Compound & Space group & Case & Method & Remark & Result & lab value \\
\hline
AgAuTe & C2/m & - & DFT-PBEsol & - & lattice parameter a 7.521 Å; unit-cell parameter b 6.660 Å; lattice constant c 5.637 Å; conventional-cell β 101.0 deg & - \\
Mo3 S5 Te1 & - & $\mathrm{P_{S}}$ (site 3 of 5) in a sheet, 1 in every 15 substituted & DFT-r2SCAN & - & lattice parameter a 3.257 Å; unit-cell parameter b 16.85 Å; out-of-plane distance between the outermost atoms 3.535 Å; ⟨d$_{NN}$⟩ (dopant site, 3-fold coordination) 2.398 Å; relative variation of the area per atom 0.849 % & - \\
As2 S1 Sc4 Se1 & P2/m & $\mathrm{Br_{S}}$, 1 in every 4 substituted & DFT-r2SCAN & - & lattice parameter a 6.650 Å; unit-cell parameter b 3.849 Å; lattice constant c 6.668 Å; ⟨d$_{NN}$⟩ (dopant site, 6-fold coordination) 2.909 Å; volumetric strain based on volume per atom 1.567 % & - \\
As4 P1 Se3 Y8 & R-3m & - & DFT-r2SCAN & - & lattice parameter a 8.179 Å; lattice constant c 20.02 Å & - \\
Ni2 O7 P1 V1 & Cm & - & DFT-r2SCAN & - & lattice parameter a 6.269 Å; unit-cell parameter b 8.335 Å; lattice constant c 4.720 Å & - \\
Pd2 Se3 & R-3c & $\mathrm{S_{Se}}$, 1 in every 24 substituted & DFT-r2SCAN & - & lattice parameter a 6.464 Å; lattice constant c 16.84 Å; ⟨d$_{NN}$⟩ (dopant site, 4-fold coordination) 2.480 Å; volumetric strain based on volume per atom -0.569 % & - \\
Ba3CaNi & R-3m & Fe substituting for Ni, 1 in 7 & DFT-PBEsol & - & lattice parameter a 8.561 Å; lattice constant c 10.46 Å; ⟨d$_{NN}$⟩ (dopant site, 6-fold coordination) 3.055 Å; volumetric strain based on volume per atom 0.244 % & - \\
Ba2 In1 Sb1 Se5 & P2$_1$ & - & DFT-r2SCAN & - & lattice parameter a 4.322 Å; unit-cell parameter b 13.26 Å; lattice constant c 9.848 Å & - \\
Al3 Np1 & Pm-3m & $\mathrm{Ca_{Np}}$, 1 in every 8 substituted & DFT-PBEsol & not the ground state & lattice parameter a 4.218 Å; ⟨d$_{NN}$⟩ (dopant site, 12-fold coordination) 2.996 Å; volumetric strain based on volume per atom 0.387 % & - \\
Hf1 Ni1 P2 & P4/nmm & - & DFT-r2SCAN & - & lattice parameter a 3.578 Å; lattice constant c 8.836 Å & - \\
ytterbium oxide selenide & P-3m1 & - & DFT-HSE06 & - & lattice parameter a 3.732 Å; lattice constant c 6.669 Å; density ρ 9.437 g/cc; average nearest-neighbour interatomic distance 2.355 Å; average distance d$_{avg}$ from Se to the 6 nearest atoms 2.908 Å & a = 3.754 Å (single crystal, 100 K, single-crystal X-ray diffraction) \\
tantalum heminitride & P-31m & - & DFT-r2SCAN & - & lattice parameter a 5.289 Å; lattice constant c 4.934 Å; density ρ 15.67 g/cc; average nearest-neighbour interatomic distance 2.147 Å; minimum nearest-neighbour distance 2.143 Å & a = 5.255, c = 4.919 Å (trigonal); Ta2N (phase not stated): density 15.46 g/cm³ (300 K) \\
As2 Cd4 Cs1 P1 & P4/mmm & - & DFT-r2SCAN & - & lattice parameter a 4.502 Å; lattice constant c 10.82 Å; density ρ 5.781 g/cc; average nearest-neighbour interatomic distance 2.864 Å; average distance d$_{avg}$ from Cd to the 4 nearest atoms 2.763 Å & - \\
Ag2 Cl3 Na1 & I4/mmm & $\mathrm{Br_{Cl}}$ (next to 5 Ag and 1 Na), 1 in every 15 substituted & DFT-r2SCAN & - & lattice parameter a 3.943 Å; lattice constant c 16.78 Å; ⟨d$_{NN}$⟩ (dopant site, 6-fold coordination) 2.856 Å; volumetric strain based on volume per atom 1.053 % & - \\
Ag2 Al2 Cu1 & Fmmm & - & rVV10 & - & lattice parameter a 4.094 Å; unit-cell parameter b 4.082 Å; lattice constant c 19.39 Å; density ρ 6.830 g/cc; average nearest-neighbour interatomic distance 2.794 Å; average distance d$_{avg}$ from Al to the 8 nearest atoms 2.847 Å & - \\
As2 Ga3 In1 P2 & R3m & $\mathrm{Sb_{As}}$ (site 1 of 4), 1 in every 12 substituted & DFT-r2SCAN & - & lattice parameter a 4.016 Å; lattice constant c 79.24 Å; ⟨d$_{NN}$⟩ (dopant site, 4-fold coordination) 2.637 Å; volumetric strain based on volume per atom 1.031 % & - \\